Compound & Symmetry & System & Theory & Remark & Computed band gap [eV] & experiment \\
\hline
GeNi₇ & P6̄m2 & - & PBEsol+DMFT & - & 0.00 & - \\
cubic perovskite strontium ferrate(IV) & - & parallel (FM) spin order & DFT (PBEsol) & - & 0.00 & SrFeO3 (Pm-3m): band gap = 0.0 eV (film, ellipsometry) \\
Ag₂CaSe₄Sn & I4̄2m & - & hybrid DFT (HSE06) & - & 1.60 & - \\
C₂H₈CdN₂O₄Te₂ & P2₁/c & at 8 GPa & hybrid DFT (HSE06) & - & 2.99 & - \\
RuO4 & C2/c & - & SCAN & - & 2.89 & - \\
Hg₂SSeTe₆Zn₆ & Cm & - & DFT (r2SCAN) & doubtful: two programs disagree under PBEsol & 0.56 & - \\
Na₂SnTe₃ & Cmc2₁ & - & PBE0-1/3 & - & 2.87 & - \\
Br₂GeI & C2/m & - & evGW0@r2SCAN & - & 4.98 & - \\
InPd₆Te & P4/mmm & +2% uniaxial strain parallel to [110] & hybrid DFT (HSE06) & - & 0.00 & - \\
C₆H₁₁NSe₅ & P1 & - & TASK & - & 2.01 & - \\
Cr₃Mo₃Si₂ & R3̄ & +1% uniaxial strain parallel to [11̄00] & DFT (r2SCAN) & - & 0.00 & - \\
corundum-type Mg₄O₉Ta₂ & - & +3% (112̄0) biaxial strain & r2SCAN0 & - & 7.01 & - \\
Mn4TaNbO9 & P3c1 & on the lattice of Mg4TaNbO9 & hybrid DFT (HSE06) & - & 2.70 & - \\
CsNaTeSe & P3m1 & - & sX-LDA & - & 0.77 & - \\
WMo2S2Se4 & P3m1 & - & HSE06+D3(BJ) & - & 1.21 & - \\
hafnium oxide & Pbcn & - & DD-RSH-CAM & - & 7.52 & HfO2 (phase not stated): band gap = 5.9 eV \\
MoSe₈Ti₂Zr & P2/m & - & hybrid DFT (HSE06) & - & 0.00 & - \\
Ga₃Ni₂Ti₃ & P6̄2m & same cell size and shape as Ti₃Ru₂Ga₃ & DFT (r2SCAN) & - & 0.00 & - \\
As₄HfPt₄Zr₂ & I4̄2m & - & HSEsol & - & 0.86 & - \\
C₂FeSc & Amm2 & - & vdW-DF-C09 & - & 0.00 & - \\
CFe₂LaZn₂ & P4/mmm & same cell size and shape as LaRu₂Zn₂C & HSE12 & - & 0.00 & - \\
Na2InBiI6 & R3 & - & M05 & - & 3.18 & - \\
FeRuZn6 & Cmcm & +0.75% shear strain between [010] and [001] & hybrid DFT (HSE06) & - & 0.00 & - \\
Cd₃Fe₂Y₄ & P2/m & - & hybrid DFT (HSE06) & doubtful: it relaxed to a cell whose proportions differ from the given one's by over 8% & 0.00 & - \\